DFT results

Crystal, Space group, System, measured, Method, Remark, Result
RuNiGeSi, Pm, -2% biaxial strain in the (001) plane, -, MACE-MPA-0 (machine-learned potential), -, volume per atom 13.4 Å³/atom
2H-GaS, -, +4.5% biaxial strain in the (0001) plane, "unstrained GaS (layered hexagonal, P63/mmc): highest zone-centre phonon 359 cm⁻¹ (Raman spectroscopy)", PBE+D3(BJ), without LO-TO splitting, maximum zone-center phonon frequency (no LO-TO splitting) 330 cm^-1